| compound | space group | case | experimental value | method | remark | result |
|---|---|---|---|---|---|---|
| Cu2BeSiS4 | No. 82 | - | - | HSE | - | V/N 17 Å³ per atom |
| Ba2SnS4 | No. 14 | - | - | r2SCAN+rVV10 | - | E_form -1.7 eV atom⁻¹ |
| YCuTe2 | P3m1 | (01-13) surface | - | r2SCAN+rVV10 | - | γ_surf 0.5 J/m2 |
| CsTe4Se2 | P1 | - | - | r2SCAN+rVV10 | - | V/N 38 Å³ per atom |
| ZnPSeS2 | No. 12 | - | - | r2SCAN+D4 | - | E_form -0.5 eV atom⁻¹ |
| Ca2Co12P7 | No. 174 | (12-31) surface plane | - | RPBE | - | energy of oxygen adsorption with the revised Perdew–Burke–Ernzerhof (RPBE) functional -0.659 eV |
| SrAg2SiSe4 | No. 121 | - | - | HSE | - | calculated direct band gap 1.65 eV |
| Y2CuTe | No. 63 | - | - | r²SCAN | - | ρ 5.99 g/cm3; E_hull (compound itself excluded from the hull) 47 meV per atom; cohesive energy of the solid 4.48 eV atom⁻¹; total density of states (TDOS) at EF 0.46 per eV per atom |
| SrCu4Sn2 | No. 140 | (101) surface plane | - | r²SCAN | - | work function 3.9 eV |
| Ag2ZnSnS4 | I-42m | - | Ag2ZnSnS4 (pirquitasite, I-4): density 4.822 g/cm³ (calculated from X-ray cell, X-ray diffraction) | r²SCAN | - | ρ 4.78 g/cm3; E_hull (compound itself excluded from the hull) 20 meV per atom; cohesive energy of the solid 3.25 eV atom⁻¹ |
| TiTa3Nb2 | No. 65 | (151) surface plane | - | r²SCAN | - | γ_surf 2.5 J/m2 |
| MgScAlO4 | C2/m | - | - | r2SCAN+rVV10 | - | magnetic moment 0.0 Bohr magnetons per atom |
| Ti3VN4 | Pm-3m | (100) surface | - | r²SCAN | - | γ_surf 1.5 J/m2 |
| Pb15MgTe16 | No. 229 | (211) surface plane | - | r²SCAN | - | γ_surf 0.3 J/m2 |
| CuMgVO4 | Cmcm | - | - | an optimally tuned hybrid (PBE-based, with a spin-orbit correction) | - | calculated band gap indirectness (E_dir − Eg) from the optimally tuned hybrid 0.19 eV |
| Th3Si2 | No. 127 | - | density 9.8 g/cm³ (D5a, calculated from lattice constants, X-ray) | r²SCAN | - | ρ 9.71 g/cm3; E_hull (compound itself excluded from the hull) -53 meV per atom; cohesive energy of the solid 6.11 eV atom⁻¹; total density of states (TDOS) at EF 0.81 per eV per atom |
| WGa15Si8Te8 | No. 5 | - | - | HSE | - | calculated E_gap 0.3 eV |
| MnMoTeO6 | No. 18 | - | - | r2SCAN+U+rVV10 | - | modulus of elasticity in shear 32 GPa; tensile modulus 83 GPa |
| AuTa3O8 | No. 14 | - | - | r²SCAN | - | magnetic moment 0.0 Bohr magnetons per atom |
| Al24WB7N32 | No. 1 | - | - | r²SCAN | - | ρ 3.62 g/cm3; E_hull (compound itself excluded from the hull) 254 meV per atom; cohesive energy of the solid 5.83 eV atom⁻¹ |
| Sr24Hf3ZrO32 | Pm-3m | - | - | r²SCAN | - | magnetic moment 0.0 Bohr magnetons per atom |
| Ti3PtC | R-3c | (11-23) surface | - | r²SCAN | - | work function 4.3 eV |
| GeTe3 | No. 1 | (012) surface plane | - | r2SCAN+rVV10 | - | γ_surf 0.3 J/m2 |
| Ti6C2N | No. 12 | (20-1) surface plane | - | r²SCAN | - | γ_surf 2.4 J/m2 |
| BiSc6O12 | No. 148 | - | - | r²SCAN | - | degree of elongation of the equilibrium particle shape 1; Wulff shape flatness 1.06; mean specific surface energy of the Wulff polyhedron 0.896 J/m2; E_form (5 nm NP) -3.057 eV atom⁻¹ |
| CaSmGa | No. 194 | (11-22) surface plane | - | r²SCAN | - | work function 2.7 eV |
| GdZn2 | No. 74 | (031) surface plane | - | r²SCAN | - | γ_surf 1.2 J/m2 |
| RbCu2TaSe4 | No. 40 | - | - | r2SCAN+rVV10 | - | ρ 5.65 g/cm3; E_hull (compound itself excluded from the hull) -11 meV per atom; cohesive energy of the solid 4.37 eV atom⁻¹ |
| CaTa4O11 | P6322 | Ag on Ca's site | - | r2SCAN, against HSE06's band edges | - | donor CTL below the CB minimum 4.07 eV; acceptor energy level EA measured from the top of the valence band 1.67 eV; depth ΔE of the deepest defect level from the closer of Ec and Ev 1.67 eV |
| CsErCdTe3 | No. 63 | - | - | HSE | 4f levels left out | calculated direct band gap 2.30 eV; calculated electronic band gap Eg with SOC included 2.01 eV |
| ordered Zr0.5Ti0.5O2 | No. 18 | - | Zr0.5Ti0.5O2 (columbite-type (alpha-PbO2), disordered cations, Pbcn): bulk modulus 144 GPa (ceramic, 300 K, high-pressure x-ray diffraction) | r²SCAN | - | bulk modulus B0 208 GPa |
| Ca3La4O9 | No. 9 | - | - | a fit to the RPA's screening (on r2SCAN's bands) | - | inverse screening length 1.42 Å⁻¹ |